Comparing methods with experiment: lattice constant a

LuNi5 (P6/mmm): calculated: DFT-PBEsol 4.76 Å; DFT-r2SCAN 4.789 Å; DFT-PBE 4.839 Å | measured: 4.834 Å (diffraction)
chalcopyrite MgSiP2 (I-42d): calculated: DFT-PBE 5.746 Å; DFT-PBEsol 5.735 Å; DFT (LDA) 5.68 Å; rev-vdW-DF2 5.733 Å; DFT-r2SCAN 5.713 Å | measured: 5.718 Å (chalcopyrite, 298 K); 5.72 Å
EuTiO3 (I4/mcm): calculated: DFT (LDA) 5.368 Å; PBE+U 5.547 Å; DFT-PBEsol 5.429 Å | measured: 5.519 Å (tetragonal perovskite, 100 K, high-resolution powder x-ray diffraction); 5.512 Å (tetragonal perovskite, 100 K, synchrotron powder XRD)
L10 IrMn: calculated: DFT-r2SCAN 2.762 Å; DFT-PBE 2.71 Å | measured: 2.726 Å (diffraction)
UNiSn (F-43m): calculated: DFT-PBEsol 6.296 Å | measured: 6.39 Å (diffraction); 6.407 Å (diffraction)
10H-ZnS: calculated: DFT-PBEsol 3.789 Å; DFT-PBE 3.848 Å; DFT-r2SCAN 3.809 Å; DFT-HSE06 3.836 Å | measured: 3.824 Å (wurtzite 10H)
TiP-type HfP: calculated: DFT-PBEsol 3.627 Å; DFT-r2SCAN 3.665 Å | measured: 3.65 Å (TiAs type, 298 K); 3.651 Å (hexagonal)
6H-B phase of Ba3NiSb2O9: calculated: DFT-r2SCAN 5.799 Å; DFT (LDA) 5.71 Å; DFT-PBE 5.863 Å; DFT-HSE06 5.796 Å; r2SCAN+D4 5.783 Å | measured: 5.837 Å (diffraction)